[r²SCAN+rVV10] Mg3CdSe4 (P-43m), (110) surface: semilocal electron affinity = 3.88 eV, semilocal ionisation energy = 6.48 eV
[r2SCAN] Mg₃TeO₆(112̄0) surface (R3̄) (remark: about 0.6 eV more on a face of like energy): semilocal electron affinity = 2.15 eV, semilocal ionisation energy = 6.15 eV
[r²SCAN+rVV10] Bi2OTe2 (P4/nmm), (001) surface (remark: the crystal distorts in a learned potential): semilocal electron affinity = 4.62 eV, semilocal ionisation energy = 5.23 eV
[r2SCAN] HoP5 (P21/m), (100) surface (remark: 4f levels left out): semilocal electron affinity = 4.47 eV, semilocal ionisation energy = 4.78 eV
[r²SCAN+rVV10] Ta₂Sr₂O₇(010) surface (Cmcm): semilocal electron affinity = 3.39 eV, semilocal ionisation energy = 6.83 eV
[r²SCAN+rVV10] HgAg₂SiTe₄(001) surface (I4̄2m) (remark: about 0.5 eV more on a face of like energy): semilocal electron affinity = 4.35 eV, semilocal ionisation energy = 4.69 eV
[r²SCAN+rVV10] GaMgAgTe₃(010) surface (Cm): semilocal electron affinity = 4.41 eV, semilocal ionisation energy = 5.00 eV
[r²SCAN+rVV10] defect chalcopyrite Ga₂HgSe₄(100) surface (I4̄): semilocal electron affinity = 5.05 eV, semilocal ionisation energy = 6.46 eV
[r²SCAN+rVV10] LaVO4 (P21/c), (001) surface: semilocal electron affinity = 3.87 eV, semilocal ionisation energy = 7.80 eV
[r²SCAN+rVV10] TaGaSr₂O₆(001) surface (I4/m) (remark: from the mean of two faces 2.2 eV apart; about 1.9 eV more on a face of like energy): semilocal electron affinity = 0.80 eV, semilocal ionisation energy = 5.42 eV
[r²SCAN+rVV10] chalcopyrite ZnGeP2 (I-42d), (110) surface: semilocal electron affinity = 4.05 eV, semilocal ionisation energy = 5.43 eV [observed: ZnGeP2 (I-42d): electron affinity 3.58 eV]
[r²SCAN+rVV10] Cs₂TeO₄(001) surface (Pnma): semilocal electron affinity = 2.02 eV, semilocal ionisation energy = 5.87 eV
[r²SCAN+U+rVV10] CrInO₃(121) surface (Pnma): semilocal electron affinity = 4.31 eV, semilocal ionisation energy = 6.30 eV
[r²SCAN+rVV10] BaSm2Se4 (Pnma), (100) surface (remark: 4f levels left out): semilocal electron affinity = 2.83 eV, semilocal ionisation energy = 4.48 eV
[r²SCAN+rVV10] Zn₄CaO₅(112̄0) surface (P3m1): semilocal electron affinity = 3.70 eV, semilocal ionisation energy = 4.51 eV
[r2SCAN] α-GaN(101̄0) surface: semilocal electron affinity = 3.62 eV [observed: electron affinity 4.06 eV ((10-10) face, scanning tunnelling spectroscopy in vacuum)]
[r²SCAN+rVV10] Na2SrSnSe4 (I-42m), (100) surface: semilocal electron affinity = 3.92 eV, semilocal ionisation energy = 6.33 eV
[r2SCAN] orthorhombic perovskite GaYO₃(100) surface (remark: about 0.7 eV less on a face of like energy): semilocal electron affinity = 2.22 eV, semilocal ionisation energy = 7.04 eV
[r²SCAN+rVV10] CuSr₂F₆(100) surface (Cmce): semilocal electron affinity = 5.32 eV, semilocal ionisation energy = 7.89 eV
[r2SCAN] Nd₂O₄(111̄) surface (C2/m) (remark: 4f levels left out): semilocal electron affinity = 1.56 eV, semilocal ionisation energy = 5.54 eV
[r²SCAN+rVV10] CdAg₂GeTe₃Se(221) surface (Cm): semilocal electron affinity = 4.85 eV, semilocal ionisation energy = 5.16 eV
[r²SCAN+rVV10] GaBr (Cmcm), (010) surface: semilocal electron affinity = 3.50 eV, semilocal ionisation energy = 5.12 eV
[r²SCAN+rVV10] SrLaO₄(111̄) surface (Cm): semilocal electron affinity = 4.87 eV, semilocal ionisation energy = 5.11 eV
[r²SCAN+rVV10] In2SbP (I-42d), (110) surface: semilocal electron affinity = 4.50 eV, semilocal ionisation energy = 4.98 eV
[r²SCAN+rVV10] In2O(PO4) (P-1), (10-2) surface: semilocal electron affinity = 3.86 eV, semilocal ionisation energy = 6.67 eV
[r²SCAN+rVV10] BiCd4O(BO3)3 (Cm), (20-1) surface (remark: from the mean of two faces 0.3 eV apart): semilocal electron affinity = 3.10 eV, semilocal ionisation energy = 5.82 eV
[r²SCAN+rVV10] GaAlSb2 (P-4m2), (100) surface: semilocal electron affinity = 4.12 eV, semilocal ionisation energy = 4.86 eV
[r²SCAN+rVV10] wurtzite-kesterite ZnCu₂SiS₄(010) surface: semilocal electron affinity = 3.26 eV, semilocal ionisation energy = 5.42 eV
[r2SCAN] Ba3In2O6 (I4/mmm), (001) surface: semilocal electron affinity = 3.03 eV, semilocal ionisation energy = 4.43 eV
[r²SCAN+rVV10] β-Ga₂O₃(100) surface (C2/m): semilocal electron affinity = 4.27 eV, semilocal ionisation energy = 7.32 eV [observed: electron affinity 4 eV (single crystal, (100) face, photoemission spectroscopy)]
[r²SCAN+rVV10] CdCu₂SiSe₂S₂(100) surface (C2): semilocal electron affinity = 3.83 eV, semilocal ionisation energy = 4.93 eV
[r2SCAN] YAB (YAl₃B₄O₁₂) (R32), (101̄1) face (remark: from the mean of two faces 0.3 eV apart): semilocal electron affinity = 1.76 eV, semilocal ionisation energy = 7.86 eV